[PET-OMAD-S (machine-learned potential)] tetragonal CdAs₂ (I4₁22): formation energy from the elements = 0.0 eV atom⁻¹; vs lab value: formation enthalpy -23.4 kJ/mol, or -0.08084 eV/atom (emf of a molten-salt cell)
[LDA] orthorhombic MnAs (Pnma): mean atomic volume = 13 A^3/atom
[PBE+D3(BJ)] SnSSe (P-6m2), on the lattice of WSSe: density of states N(E) averaged over approximately E_F ± 0.2 eV = 0.454 states/eV per atom
[PW91] MgCdZn4O6 (R3) (remark: doubtful: it includes the strain energy of another functional's geometry): formation energy from the elements = -1.6 eV atom⁻¹
[PBEsol] monoclinic In₄AlAs₅ (Cm), -3% uniaxial strain parallel to [010]: longest In bond length in the first coordination shell = 2.643 Å, mean transverse strain ε_trans = 0.851 %
[PBE] Sc2GaAlO6 (Cm) (remark: doubtful): orientationally averaged effective hole mass (harmonic average) = 3.211 mₑ
[r2SCAN] rhombohedral TaHf₃N₄ (R3̄m), at 1.5 gigapascals: mean atomic volume = 11 A^3/atom
[PET-OMAD-S (machine-learned potential)] rhombohedral SrCa₄S₅ (R3̄m): lowest optical-branch frequency at the BZ center (negative for an imaginary mode) = 72.38 cm-1